We ran r2SCAN meta-GGA on B2O3 (I213) and found that its V/N is 43.7 Å³ per atom. As measured, B2O3 (P3121) has a volume of 9.05 Å³/atom (diffraction).

We ran strained cells' stresses (r2SCAN+rVV10) on ordered Mg0.75Cd0.25Sb2 (C222) and found that its AMSET input longitudinal modulus is 54 GPa.

We ran r2SCAN meta-GGA on BaSbTe3 (P212121) and found that its compression modulus is 23 GPa.

When the indium bromide InBr3 (R-3m) is calculated with r2SCAN meta-GGA, the shear modulus of elasticity is 3 GPa and the elastic modulus (E) is 9 GPa.

We ran r2SCAN+U on CsMn2FeO6 (C2/m) (remark: the magnetic order is undecided) and found that its largest site-resolved magnetic moment is 3.97 μ_B, its magnetic polarization J is 0.07 T and its energy gain of the FM state over the most stable alternative spin configuration is -40 meV per magnetic atom.

When V2AgKTe2O12 (Cm) is calculated with r2SCAN+U, the compression modulus is 74 GPa.

We ran r2SCAN meta-GGA on the potassium magnesium chloride K6MgCl8 (Cmce) and found that its r2SCAN electronic dielectric constant is 2.32.

When the tantalum bismuth oxide Ta5BiO (P4/mmm) is calculated with r2SCAN+rVV10, the E_f is -0.22 eV/atom.

When the nickel iridium silicide NiIrSi (Pnma) is calculated with r2SCAN meta-GGA, the slope of wavenumber versus pressure for the highest mode at the Brillouin zone centre is 2.63 cm⁻¹ per GPa, the Grüneisen parameter γ of the highest Γ-point mode is 1.72, the pressure-induced shift rate of the highest-frequency Raman peak is 2.58 cm⁻¹ per GPa, the minimum Grüneisen parameter of zone-center modes above 50 cm⁻¹ is 1.69, the bulk modulus B under hydrostatic conditions is 269 GPa and the ω_max(Γ) without LO-TO splitting is 411 cm^-1.

When HgCdZn intermetallic (I4mm) is calculated with r2SCAN+rVV10, the ρ is 10.56 g/cc, the energy relative to competing phases is 75 meV atom⁻¹, the cohesive energy E_c is 1.18 eV/atom and the density of states at the Fermi level is 0.26 per eV per atom.

We ran HSE06+D3 on Cs2KBi intermetallic (P63/mmc) and found that its theoretical band gap is 0.56 eV.

When Li3Nb7Pd2 intermetallic (P4/mmm) (spin-orbit: if heavy) is calculated with linear response in r2SCAN, the EPC constant λ is 0.83.

We ran r2SCAN meta-GGA on the (210) surface of RuBe3 (Pmma) (remark: may be polar) and found that its surface energy per unit area is 2.77 J m-2.

When V2SiO4 (Pnma) is calculated with r2SCAN+U, the V/N is 11.1 Å³ per atom.

We ran r2SCAN meta-GGA on the thorium nickel silicide ThNi2Si2 (P4/nmm) and found that its minimum Grüneisen parameter of zone-center modes above 50 cm⁻¹ is 1.46, its Grüneisen parameter γ of the highest Γ-point mode is 1.46, its slope of wavenumber versus pressure for the highest mode at the Brillouin zone centre is 3.15 cm⁻¹ per GPa, its ω_max(Γ) without LO-TO splitting is 349 cm^-1, its pressure-induced shift rate of the highest-frequency Raman peak is 4.03 cm⁻¹ per GPa and its bulk modulus B under hydrostatic conditions is 161 GPa.

When the cesium iron aluminum hydride CsFeAlH6 (P312) is calculated with r2SCAN+rVV10, the magnetic moment is 0.00 Bohr magnetons per atom.

When LuSr2NaSi2O8 (P21/c) is calculated with r2SCAN meta-GGA, the V/N is 13.4 Å³ per atom.

We ran Boltzmann equation in r2SCAN on the palladium platinum sulfide PdPt2S3 (Pmmm) (temperature: 300) and found that its mean phonon thermal conductivity at 300 K calculated with the r2SCAN functional is 44.8 W/(m·K), its minimum over directions of the lattice thermal conductivity κ_l at 300 K from r2SCAN Boltzmann transport is 29.48 W/(m·K), its highest-to-lowest directional ratio of lattice thermal conductivity κ_l at 300 K obtained by solving the BTE with r2SCAN force constants is 2.03, its average relative linewidth ⟨Γ/ω⟩ at 300 K from the r2SCAN phonon Boltzmann equation is 0.30 % and its proportion of κ_L due to wave-like phonon tunnelling at 300 K (Boltzmann equation, r2SCAN) is 1.00 %.

We ran r2SCAN meta-GGA on ZnAlGeN3 (C222) and found that its compression modulus is 198 GPa.

When the gallium telluride Ga2Te5 (C2/m) (temperature: 600, bands: hse06, carriers: holes, doping: 19) is calculated with perturbation theory (r2SCAN), the electronic relative permittivity ε_el provided to AMSET is 12.3.

We ran r2SCAN meta-GGA on the iron gallium nitride FeGa2N3 (I-4m2) and found that its ρ is 5.79 g/cc, its energy relative to competing phases is 44 meV atom⁻¹ and its cohesive energy E_c is 4.56 eV/atom.

We ran strained cells' stresses (r2SCAN+D4) on Lu2GeI2 (R-3m) (temperature: 900, bands: hse06, carriers: electrons, doping: 19) and found that its AMSET input longitudinal modulus is 47 GPa.

When Han purple (CuBaSi2O6) (I4/mmm) is calculated with r2SCAN+U, the compression modulus is 86 GPa.

We ran HSE06 hybrid DFT on Rb2GaAlSn4 intermetallic (Cc) and found that its theoretical smallest direct gap is 0.96 eV.